Simulation summary

Q: What does r2SCAN+rVV10 give for CsRbCu2TiSnO6 in P2_1/m, no. 11?
A: The magnetic moment is 0.00 μB/atom.

Task: estimate the DFT-HSE06 result for half-Heusler NbRuSb in F-43m.
Answer: calculated smallest direct band-gap energy Eg,dir 2.33 eV

Q: What does DFT-HSE06 give for Li3SrCaPN4 in P21?
A: The calculated smallest direct band-gap energy Eg,dir is 3.75 eV, the calculated energy gap including spin-orbit interaction is 3.69 eV, the ρ_calc is 3.23 g/cc and the decomposition energy (negative if stable) is -27 meV/atom.

Q: What does DFT (LDA) give for the (112) face of Ni5Be4Si2 in Immm, no. 71 (without spin polarization)?
A: The WF is 4.94 eV.

Q: What does r2SCAN+D4 give for Bi2O3 in P4/nmm, no. 129 (orbitals: Bi O)?
A: The calculated offset of the lowest direct gap above the band gap Eg in a free-standing single layer is 0.46 eV, the IP of the freestanding monolayer is 3.47 eV, the vacuum potential step across an isolated monolayer is 0.00 eV, the calculated bulk-to-monolayer band-gap widening is 0.46 eV and the total magnetic moment per area of an isolated single layer is 0 μB per nm².

Q: What does the study of adsorption in BEEF-vdW (on RPBE's structures) give for the (111) face of Pd6Zn2B in Fm-3m, no. 225 (slab: large)?
A: The standard deviation of the carbon adsorption energy over the BEEF-vdW ensemble is 0.45 eV, the BEEF-vdW uncertainty in the adsorption energy of CH3 is 0.16 eV and the σ_BEEF-vdW(ΔE_ads(C) − ΔE_ads(CH3)) is 0.37 eV.

Q: What does DFT-r2SCAN give for the (0001) face of Ti6C5F in P-3m1, no. 164 (remark: perhaps lowered by a distortion)?
A: The surface formation energy is 0.13 J m-2.

Q: What does DFT-r2SCAN give for BaSc6Te8 in P2/m, no. 10?
A: The ρ_calc is 5.23 g/cc, the decomposition energy (negative if stable) is 76 meV/atom, the cohesive energy Ec is 4.40 eV atom⁻¹ and the DOS at the Fermi level is 0.60 per eV per atom.

Q: What does DFT-PBEsol give for Re4TcC3 in P-6m2, no. 187?
A: The formation enthalpy is -0.09 eV atom⁻¹.

Task: estimate the DFT-r2SCAN result for NiIrWO6 in Cmm2, no. 35.
Answer: ρ_calc 9.18 g/cc, decomposition energy (negative if stable) 89 meV/atom and cohesive energy Ec 5.64 eV atom⁻¹

Task: estimate the r2SCAN+rVV10 result for the (100) face of rocksalt MgS in Fm-3m, no. 225.
Answer: surface formation energy 0.63 J m-2

Q: What does DFT-r2SCAN give for the (100) face of Ca15Sc(AsO3)(SeO3)15 in P1, no. 1?
A: The surface formation energy is 0.24 J m-2.

Q: What does DFT-r2SCAN give for Zn4AlAsS4 in I-4, no. 82?
A: The formation enthalpy is -0.88 eV atom⁻¹.

Q: What does DFT-HSE06 give for PbTcO3 in C2221?
A: The calculated VBM–CBM gap is 2.52 eV.

Q: What does DFT-r2SCAN give for Zn2PCl in I-42d, no. 122?
A: The cell volume per atom is 21.9 Å³/atom.

Q: What does DFT-HSE06 give for Hg9O2F14 in P-3, no. 147?
A: The calculated smallest direct band-gap energy Eg,dir is 2.19 eV.

Task: estimate the the study of adsorption in HSE06+D4 (starting from r2SCAN's structures) result for the (001) face of Ba2SrIn2O6 in I4/mmm, no. 139 (slab: large).
Answer: CO adsorption energy (HSE06+D4) -0.83 eV

Task: estimate the DFT-r2SCAN result for GdSn2V8SbO28 in P-1 (remark: the magnetic order is undecided).
Answer: magnetic moment 0.17 μB/atom

Q: What does DFT-r2SCAN give for ScHfVAl3 in R3m, no. 160?
A: The modulus of elasticity in shear is 89 GPa and the elastic modulus is 210 GPa.

Q: What does r2SCAN+rVV10, against HSE06's band edges give for Sb incorporated on the Te sublattice in SrCa2Te2I2 in R-3m, no. 166?
A: The donor ionization energy is 2.50 eV, the acceptor ionization energy ΔEA from the valence band edge is 1.04 eV, the depth of the defect's deepest level from the nearer band edge is 1.04 eV, the photon energy at the acceptor emission maximum is 1.52 eV and the classical barrier for nonradiative carrier capture is 1.36 eV.

Q: What does r2SCAN+rVV10 give for the neutral Bi vacancy in NaBiTeSe in R3m, no. 160 (bismuth chemical potential at its upper limit)?
A: The formation enthalpy is 3.06 eV.

Task: estimate the DFT-r2SCAN result for Gd8Ti4O19 in P-1, no. 2.
Answer: cell volume per atom 14.3 Å³/atom

Task: estimate the DFT-PBEsol result for Sc3RuC4 in Immm.
Answer: cell volume per atom 11.2 Å³/atom
As measured, Sc3RuC4 (Immm) has a volume of 11.51 Å³/atom (293 K, diffraction).

Task: estimate the r2SCAN+rVV10 result for the (10-11) face of SiB6CP6 in R3m, no. 160 (remark: may be polar).
Answer: surface formation energy 2.66 J m-2